First-principles data

We ran HSE06+D3(BJ) on arsenic incorporated on the sulfur sublattice (site 2 of 10) in Hf2Zr2VS10 (space group P3m1, No. 156) (sublattice concentration 1/30) (remark: doubtful: the moment doesn't fit the electron count, so bands are partly filled on this k-mesh) and found that its calculated width of the largest electronic gap close to EF is 0.284 eV, its calculated highest occupied to lowest unoccupied eigenvalue gap is 0.000 eV, its M_tot per cell is 3 Bohr magnetons and its largest single-site spin moment (m_max) is 1.520 Bohr magnetons.
When a (110) surface slab of MgZr2Pt (ca. 12 Å thick, outermost magnesium exchanged for indium) is calculated with v2-sregTM, the workfunction is 4.04 eV.
When InGaBP3 (space group Cm) is calculated with PET-OMAD-S+D3(BJ) (machine-learned potential), the atomic volume is 17.7 Å3/atom.
We ran GGA-PBEsol on the neutral fluorine vacancy (next to 2 V) in Rb2VF4 (space group I4/mmm, No. 139) (28-atom host supercell) (remark: doubtful: the result may have an error that comes from the set-up or the analysis) and found that its calculated width of the largest electronic gap close to EF is 0.652 eV.
When boron incorporated on the nitrogen sublattice (next to 4 Ti and 2 Zr) in ZrTi3N4 (space group I4/mmm, No. 139) (sublattice concentration 1/16) is calculated with r²SCAN, the N(E) within ~0.4 eV of EF is 0.386 states/eV per atom.
We ran HSE on Ti2Mo2Ru (space group I4/mmm) and found that its calculated band gap is 0.00 eV.
Experiment gives In0.5Al0.5P (zincblende random alloy, F-43m) a smallest direct gap of 2.6 eV (film, low-temperature optical absorption). When selenium incorporated on the phosphorus sublattice (site 1 of 6) in InAlP2 (space group Cm, No. 8) (sublattice concentration 1/18) is calculated with HSE, the calculated width of the largest electronic gap close to EF is 2.205 eV and the calculated highest occupied to lowest unoccupied eigenvalue gap is 0.000 eV.
We ran SevenNet-l3i5 (machine-learned potential) on the (100) facet of USbS (space group P4/nmm, No. 129) (8.0 Å thick film) and found that its surface energy is 0.62 J/m².
We ran HSE on Pb substituting for Ga in ZrAuGa (space group Pnma) (1 in 8) and found that its calculated highest occupied to lowest unoccupied eigenvalue gap is 0.000 eV.
We ran PET-OMat-S (machine-learned potential) on HfNi2Si2 (space group I4/mmm, No. 139) and found that its atomic volume is 13.5 Å3/atom.
We ran BEEF-vdW on platinum incorporated on the silver sublattice in Ag4Zn (space group C2/m, No. 12) (sublattice concentration 1/24) (remark: doubtful: it includes the strain energy of another functional's geometry) and found that its substitution energy E_sub is -0.43 eV.
We ran r²SCAN on the neutral manganese vacancy (6-fold site) in Mn2RhSe4 (space group P1, No. 1) (35-atom supercell, referenced to the pure elements) and found that its E_form is 1.51 eV.
We ran r²SCAN on Ge substituting for Si in ZrCoSi (space group Pnma) (25% Ge) and found that its length of lattice vector a is 6.477 Å, its b is 3.862 Å, its c is 7.102 Å, its average bond length at the dopant site (9 nearest neighbors) is 2.622 Å and its relative change in volume per atom is 1.204 %.
When La2Pd4Ga3Si (space group C222, No. 21) is calculated with BEEF-vdW, the N(E) within ~0.4 eV of EF is 0.610 states/eV per atom.
We ran HSE on the neutral iridium vacancy (next to 9 Ir and 3 Pt) in Ir2CoPt (space group R3m, No. 160) (36-atom host supercell) (remark: doubtful: the cells may be in different spin or electronic states, so their differences needn't come from the stated change) and found that its spin polarization ratio near the Fermi energy is 4.88 %, its M_tot per cell is 22.87 Bohr magnetons and its largest single-site spin moment (m_max) is 2.381 Bohr magnetons.
We ran GGA-PBEsol on the (110) facet of Ir4Rh4Ni (space group I4/mmm, No. 139) (11.3 Å thick film) and found that its surface energy is 2.93 J/m².
We ran r²SCAN on cerium incorporated on the calcium sublattice in fluorite CaF2 (sublattice concentration 1/8) and found that its M_tot per cell is 1.926 Bohr magnetons and its largest single-site spin moment (m_max) is 1.452 Bohr magnetons.
When germanium incorporated on the aluminum sublattice (site 2 of 2) in ScAl2B3N6 (space group Cm, No. 8) (sublattice concentration 1/6) is calculated with PET-OMat-S+D3(BJ) (machine-learned potential), the substitution energy E_sub is 3.07 eV.
We ran HSE on selenium incorporated on the sulfur sublattice in Pd3S4 (space group Fd-3m, No. 227) (sublattice concentration 1/32) and found that its substitution energy E_sub is -0.03 eV.
When MgLaRhSi2 (space group F222, No. 22) is calculated with rev-vdW-DF2, the atomic volume is 18.7 Å3/atom.
When gold incorporated on the silver sublattice in AgCdGaTe3 (space group Cm, No. 8) (sublattice concentration 1/6) is calculated with HSE, the calculated width of the largest electronic gap close to EF is 0.598 eV and the calculated highest occupied to lowest unoccupied eigenvalue gap is 0.598 eV.
When the (101) facet of SrGa6 (space group P4/nbm, No. 125) (4.8 Å thick film) is calculated with GGA-PBEsol, the mean nearest-neighbour (NN) spacing is 2.603 Å, the vertical distance between the film's topmost and bottommost nuclei is 4.145 Å and the min. internuclear distance is 2.464 Å.
When a (100) film of Co2PtNi3Al6 (about 12 Å thick ({102} on the underlying tetragonal axes), with Cu for the outermost Co) is calculated with HSE12 (remark: doubtful), the workfunction is 4.75 eV.
When Ir2SnPb7 (space group Cm) is calculated with GGA-PBEsol, the atomic volume is 25.4 Å3/atom.
We ran r²SCAN on the (100) facet of FePd3 (space group I4/mmm, No. 139) (7.7 Å thick film) and found that its workfunction is 4.69 eV.
We ran PET-OMAD-S (machine-learned potential) on niobium incorporated on the titanium sublattice (14-fold site) in Ti6Ga2C (space group P-62m, No. 189) (sublattice concentration 1/18) and found that its substitution energy E_sub is 0.20 eV.
We ran HSE on Mg8N4HF3 (space group R-3m, No. 166) and found that its crystal density is 2.906 g/cm^3, its mean nearest-neighbour (NN) spacing is 2.159 Å, its length of lattice vector a is 6.290 Å, its c is 15.43 Å, its mean bond length at the F site for 6-fold coordination is 2.384 Å and its mean bond length at the H site for 6-fold coordination is 2.386 Å.
We ran SevenNet-l3i5 (machine-learned potential) on Sn2Ge2Si3C (space group Pm) and found that its incompressibility is 67 GPa.
We ran BEEF-vdW on the (110) facet of MnFe2F8 (space group I-42m, No. 121) (10.0 Å thick film) (remark: not the ground state; doubtful: the result may owe much to the strain of another method's geometry) and found that its magnetization M is 1.34 μ_B/atom.
We ran rev-vdW-DF2 on Nb substituting for W in Ta2WMoS8 (space group P-6m2) (1 in 4) and found that its substitution energy E_sub is -0.84 eV.
When the (11-20) surface of BaCa2Mg2In2 (space group R-3m) (7.6 Å film) is calculated with AM05, the N(E) within ~0.2 eV of EF is 0.947 states/eV per atom.
When silicon incorporated on the aluminum sublattice in HfNb2Al2 (space group P4/mbm, No. 127) (sublattice concentration 1/12) is calculated with HSE, the substitution energy E_sub is -1.45 eV.